## ilmenite NaBiO3 [R-3]
r2SCAN+rVV10 results
a: 5.570 Å
lattice constant c: 15.706 Å
expt.: a = 5.567, c = 15.989 Å (diffraction)

## cubic Rb2TeI6
PBE results
a: 11.932 Å

## AgAuTe4 [P2/c]
PBE results
a: 9.061 Å
length of lattice vector b: 4.575 Å
lattice constant c: 10.279 Å
lattice angle β: 123.97 deg
expt.: b = 4.478 Å (X-ray structure refinement, on the paper's own axes)

## W5B21 [P63/m]
r²SCAN results
a: 8.967 Å
lattice constant c: 6.345 Å

## RhGe [Pnma]
BEEF-vdW results
a: 5.751 Å
length of lattice vector b: 3.333 Å
lattice constant c: 6.545 Å
expt.: a = 5.7, b = 3.25, c = 6.48 Å (diffraction, on the paper's own axes)

## Yb [Fm-3m]
revPBE results
a: 5.327 Å
expt.: a = 5.46 Å (fcc, 298 K)

## NbF5 [C2/m]
B3LYP results
remark: it relaxed far from the starting structure
a: 12.314 Å
length of lattice vector b: 16.786 Å
lattice constant c: 6.083 Å
lattice angle β: 97.46 deg
expt.: a = 9.486, b = 14.297, c = 4.989 Å (single crystal, 100 K, single-crystal XRD, on the paper's own axes)

## VOCl [Pmmn]
MS2 results
a: 3.319 Å
length of lattice vector b: 3.766 Å
lattice constant c: 8.438 Å
expt.: a = 3.78, b = 3.3, c = 7.91 Å (orthorhombic layered oxyhalide (FeOCl type), on the paper's own axes)

## Cs2HgSe2 [Pbam]
LDA results
a: 8.031 Å
length of lattice vector b: 9.979 Å
lattice constant c: 4.628 Å
expt.: a = 8.185, b = 10.33, c = 4.711 Å (100 K, diffraction, on the paper's own axes)

## HoPt3 [Pm-3m]
r2SCAN+D3 results
a: 4.055 Å
expt.: a = 4.064 Å (X-ray powder diffraction)

## monoclinic NiWO4
HSEsol results
a: 4.560 Å
length of lattice vector b: 5.615 Å
lattice constant c: 4.861 Å
lattice angle β: 89.86 deg
expt.: a = 4.599, c = 4.907 Å (monoclinic wolframite, diffraction, on the paper's own axes)

## B20 CoSi
PBE results
a: 4.431 Å
expt.: a = 4.447 Å (FeSi type (B20), X-ray diffraction)

## antifluorite Mg2Ge [Fm-3m]
B3LYP results
a: 6.408 Å
expt.: a = 6.39 Å

## BiVO2(SeO3)2 [P21/c]
revTPSS results
a: 6.868 Å
length of lattice vector b: 7.169 Å
lattice constant c: 27.247 Å
lattice angle β: 90.47 deg

## C15 LuFe2 [Fd-3m]
RPBE results
a: 7.241 Å
expt.: a = 7.217 Å (MgCu2 type)

## alunite (KAl3(SO4)2(OH)6)
vdW-DF2 results
a: 7.112 Å
lattice constant c: 17.674 Å
expt.: a = 6.97, c = 17.27 Å (alunite)

## delta′-LiAl3
optB88-vdW results
a: 4.033 Å
expt.: a = 4.01 Å (δ' (L1_2), precipitate in Al-Li alloys)

## ThSi2 [P6/mmm]
revTPSS results
a: 4.094 Å
lattice constant c: 4.128 Å
expt.: a = 4.136, c = 4.126 Å (AlB2 type, high-temperature phase)

## CuAlTe2 [I-42d]
vdW-DF3-opt2 results
a: 6.053 Å
lattice constant c: 12.017 Å
expt.: a = 5.976, c = 11.8 Å (chalcopyrite, 298 K)

## α-Na2B4O7
LAK results
a: 6.498 Å
length of lattice vector b: 8.576 Å
lattice constant c: 10.402 Å
interaxial angle alpha: 93.28 deg
lattice angle β: 94.82 deg
unit cell angle ∠(a, b): 90.50 deg

## rutile TiO2
r2SCAN+rVV10 results
a: 4.584 Å
lattice constant c: 2.951 Å
expt.: a = 4.6 Å (rutile)

## TaNi3 [P21/m]
optB86b-vdW results
a: 4.512 Å
length of lattice vector b: 5.089 Å
lattice constant c: 8.588 Å
lattice angle β: 100.80 deg
expt.: a = 4.532, b = 5.125, c = 8.632 Å (quoted cell, on the paper's own axes)

## full-Heusler Ni2NbSn
r2SCANh results
a: 6.130 Å
expt.: a = 6.179 Å (diffraction)

## M'-YTaO4 [P2/c]
RPBE results
a: 5.159 Å
length of lattice vector b: 5.742 Å
lattice constant c: 5.352 Å
lattice angle β: 95.34 deg
expt.: a = 5.11, c = 5.292 Å (XRD, on the paper's own axes)

## Ba3Dy2P4S16 [Pbcn]
PBE+D3 results
a: 18.951 Å
length of lattice vector b: 10.191 Å
lattice constant c: 12.525 Å
expt.: a = 19.112, b = 10.265, c = 12.602 Å (293 K, diffraction, on the paper's own axes)

## Mn3Sn [P63/mmc]
optB86b-vdW results
a: 5.444 Å
lattice constant c: 4.337 Å
expt.: a = 5.674, c = 4.537 Å (Ni3Sn (D0_19) type, Sn-saturated at 475-635 C, X-ray diffraction)

## Ba2GdInSe5 [Cmc21]
optB86b-vdW results
a: 4.294 Å
length of lattice vector b: 18.805 Å
lattice constant c: 13.269 Å
expt.: a = 4.269, b = 18.79, c = 13.269 Å (153 K, diffraction, on the paper's own axes)

## defect chalcopyrite HgGa2S4 [I-4]
vdW-DF-cx results
a: 5.517 Å
lattice constant c: 10.231 Å
expt.: a = 5.49 Å

## claudetite (As2O3)
HSEsol results
a: 4.520 Å
length of lattice vector b: 13.028 Å
lattice constant c: 6.725 Å
lattice angle β: 126.94 deg
expt.: a = 4.546, b = 13.001 Å (X-ray diffraction, on the paper's own axes)

## Mn2SiO4 [Pnma]
PBE results
a: 10.634 Å
length of lattice vector b: 6.291 Å
lattice constant c: 4.930 Å
expt.: a = 10.596, b = 6.257, c = 4.902 Å (diffraction, on the paper's own axes)

## alpha-Al2O3
revPBE results
a: 4.834 Å
lattice constant c: 13.201 Å
expt.: a = 4.758 Å (sapphire)

## Hg3Se2Br2 [C2/m]
LAK results
a: 18.369 Å
length of lattice vector b: 9.744 Å
lattice constant c: 9.969 Å
lattice angle β: 90.51 deg
expt.: a = 17.529, b = 9.408, c = 9.775 Å (on the paper's own axes)